Q: What does anisotropic Eliashberg theory in PBEsol give for AlB3 (space group R-3m, rhombohedral)?
A: The superconducting temperature by anisotropic Eliashberg theory is 17.4 K.

Task: estimate the anisotropic Eliashberg theory in PBEsol result for Pb2OsZr6 (space group P-62m, hexagonal).
Answer: superconducting temperature by anisotropic Eliashberg theory 7.6 K

Task: estimate the anisotropic Eliashberg theory in PBEsol result for Al2Zn (space group P-3m1, trigonal).
Answer: superconducting temperature by anisotropic Eliashberg theory 1.6 K

Q: What does anisotropic Eliashberg theory in PBEsol give for InAgLi2 (space group F-43m, cubic)?
A: The superconducting temperature by anisotropic Eliashberg theory is 0.1 K.

Q: What does anisotropic Eliashberg theory in PBEsol give for RaPdAs2 (space group Cmcm)?
A: The superconducting temperature by anisotropic Eliashberg theory is 0.9 K.

Q: What does anisotropic Eliashberg theory in PBEsol give for AlHfPt2 (space group P63/mmc, hexagonal)?
A: The superconducting temperature by anisotropic Eliashberg theory is 0.0 K.

Task: estimate the anisotropic Eliashberg theory in PBEsol result for Hf6CoIn2 (space group P-62m).
Answer: superconducting temperature by anisotropic Eliashberg theory 5.4 K

Q: What does anisotropic Eliashberg theory in PBEsol give for AlZn3 (space group Pm-3m, cubic)?
A: The superconducting temperature by anisotropic Eliashberg theory is 0.8 K.

Q: What does anisotropic Eliashberg theory in PBEsol give for AlZr3H (space group Pm-3m, cubic)?
A: The superconducting temperature by anisotropic Eliashberg theory is 2.2 K.

Q: What does anisotropic Eliashberg theory in PBEsol give for ThLa2 (space group P-3m1, trigonal)?
A: The superconducting temperature by anisotropic Eliashberg theory is 10.7 K.

Q: What does anisotropic Eliashberg theory in PBEsol give for YZrCu4Si4 (space group P4/mmm)?
A: The superconducting temperature by anisotropic Eliashberg theory is 0.0 K.

Q: What does anisotropic Eliashberg theory in PBEsol give for Be2Th3Si3H (space group P-62m, hexagonal)?
A: The superconducting temperature by anisotropic Eliashberg theory is 0.0 K.

Task: estimate the anisotropic Eliashberg theory in PBEsol result for Al2Au2Th (space group P4/nmm, tetragonal).
Answer: superconducting temperature by anisotropic Eliashberg theory 0.0 K

Task: estimate the anisotropic Eliashberg theory in PBEsol result for TaAgS2 (space group P-6m2, hexagonal).
Answer: superconducting temperature by anisotropic Eliashberg theory 1.7 K

Task: estimate the anisotropic Eliashberg theory in PBEsol result for IrBaSb (space group P213, cubic).
Answer: superconducting temperature by anisotropic Eliashberg theory 0.0 K

Task: estimate the anisotropic Eliashberg theory in PBEsol result for La3AcTe2 (space group I4mm).
Answer: superconducting temperature by anisotropic Eliashberg theory 4.3 K

Task: estimate the anisotropic Eliashberg theory in PBEsol result for ordered Mg1.5Hg0.5Pt (space group P4/mmm, tetragonal).
Answer: superconducting temperature by anisotropic Eliashberg theory 0.0 K

Task: estimate the anisotropic Eliashberg theory in PBEsol result for NaCl-type ThN.
Answer: superconducting temperature by anisotropic Eliashberg theory 1.3 K
Measurements on ThN (Fm-3m) find a superconducting temperature of 3.2 K.

Q: What does anisotropic Eliashberg theory in PBEsol give for Au2NbTi3C2 (space group P3m1, trigonal)?
A: The superconducting temperature by anisotropic Eliashberg theory is 2.2 K.

Q: What does anisotropic Eliashberg theory in PBEsol give for AlSc3B (space group Pm-3m, cubic)?
A: The superconducting temperature by anisotropic Eliashberg theory is 7.7 K.

Task: estimate the anisotropic Eliashberg theory in PBEsol result for GaIrLa (space group I41md, tetragonal).
Answer: superconducting temperature by anisotropic Eliashberg theory 3.2 K

Q: What does anisotropic Eliashberg theory in PBEsol give for WTi3C4 (space group R-3m, rhombohedral)?
A: The superconducting temperature by anisotropic Eliashberg theory is 5.2 K.

Task: estimate the anisotropic Eliashberg theory in PBEsol result for AlTa3C2 (space group P63/mmc, hexagonal).
Answer: superconducting temperature by anisotropic Eliashberg theory 0.0 K

Q: What does anisotropic Eliashberg theory in PBEsol give for AlSrSi (space group P63/mmc, hexagonal)?
A: The superconducting temperature by anisotropic Eliashberg theory is 3.0 K.
When AlSrSi (phase not stated) is measured, the superconducting temperature is 5.1 K.